Simulation summary

GeH3Cl [Cmc21], at 4 GPa
functional: DFT-LDA
V/N: 11.6 A^3/atom

La3InN2 [P6_3/mmc]
functional: r2SCAN meta-GGA
V/N: 23.4 A^3/atom

LiLaNiSi [F-43m]
functional: MACE-MPA-0 (machine-learned potential)
V/N: 17.2 A^3/atom

V3Fe [Pm-3n]
functional: BEEF-vdW
V/N: 12.6 A^3/atom

V5Ru4Pt [P4/mmm]
functional: DFT (PBEsol)
V/N: 13.4 A^3/atom

Ta7Ni [I4/mmm]
functional: DFT (PBEsol)
V/N: 16.8 A^3/atom

Ag2FeCuP2O8 [P-4]
functional: r2SCAN meta-GGA
V/N: 13.3 A^3/atom

Pd4Ag2Hg [Immm]
functional: r2SCAN-L
V/N: 16.7 A^3/atom

In3GaP3As [P3m1]
functional: GFN1-xTB (tight binding)
V/N: 25.6 A^3/atom

Cd5ZnS5Te [P3m1]
functional: DFT (PBEsol)
V/N: 25.3 A^3/atom

Sn2TiSe3Te3 [P3m1]
functional: r2SCAN+rVV10
V/N: 27.9 A^3/atom

NbVO4 [Pmc2_1]
functional: HSE06 hybrid DFT
V/N: 12.3 A^3/atom

Rb2PuCl6 [P-3m1]
functional: PET-OMat-S (machine-learned potential)
V/N: 32.7 A^3/atom
lab value: Rb2PuCl6 (P63mc): volume = 31.11 Å³/atom (diffraction)

MnCo3Pt2Ni2 [P-4m2]
functional: DFT (PBEsol)
V/N: 11.9 A^3/atom

pyrochlore bismuth stannate [Fd-3m], -2% biaxial strain in the (110) plane
functional: PET-OMAD-S (machine-learned potential)
V/N: 13.3 A^3/atom

HfNbS3Te [P3m1], -1.5% uniaxial strain along [1-100]
functional: r2SCAN+rVV10
V/N: 22.4 A^3/atom

HfTi3O8 [Immm], -0.8% uniaxial strain along [100]
functional: HSE06 hybrid DFT
V/N: 10.8 A^3/atom

Sb2AsSe2 [C2/m]
functional: r2SCAN+D3(BJ)
V/N: 26.4 A^3/atom

ScTiTaO6 [P-31c]
functional: DFT (PBEsol)
V/N: 11.3 A^3/atom

HfNb2P [Cmcm], at 10 GPa
functional: DFT (PBEsol)
V/N: 16.2 A^3/atom

ScAgCr2O8 [I-4m2], at 8 GPa
functional: HSE06 hybrid DFT
V/N: 11.7 A^3/atom

Ru2B3 [P6_3/mmc]
functional: r2SCAN meta-GGA
V/N: 9.4 A^3/atom
lab value: volume = 9.36 Å³/atom (diffraction)

Li4HF3 [Pm-3m], -1.5% uniaxial strain along [111]
functional: r2SCAN meta-GGA
V/N: 7.8 A^3/atom

CaTiP2O8 [C2/m], +1.2% biaxial strain in the (100) plane
functional: SevenNet-l3i5 (machine-learned potential)
V/N: 12.9 A^3/atom

KLi3Ta4O12 [Im-3]
functional: vdW-DF-cx
V/N: 11.1 A^3/atom

Pd4Ag2MgZn [P4/mmm]
functional: r2SCAN+SOC
V/N: 15.3 A^3/atom

InGa7Te3Se5 [P3m1]
functional: r2SCAN+D3(BJ)
V/N: 27.2 A^3/atom

HfRuRhIn [P-43m], +1.5% biaxial strain in the (111) plane
functional: PET-OMAD-S (machine-learned potential)
V/N: 16.6 A^3/atom

In2PAs [Pm], +0.8% biaxial strain in the (001) plane
functional: GFN1-xTB (tight binding)
V/N: 27.5 A^3/atom

Ca3ZrTiRuO9 [Amm2]
functional: MACE-MPA-0 (machine-learned potential)
V/N: 12.8 A^3/atom

Ag2UO4 [I4/mmm]
functional: HSE06 hybrid DFT
V/N: 15.6 A^3/atom

Pd3Se [Cmcm]
functional: r2SCAN meta-GGA
V/N: 16.7 A^3/atom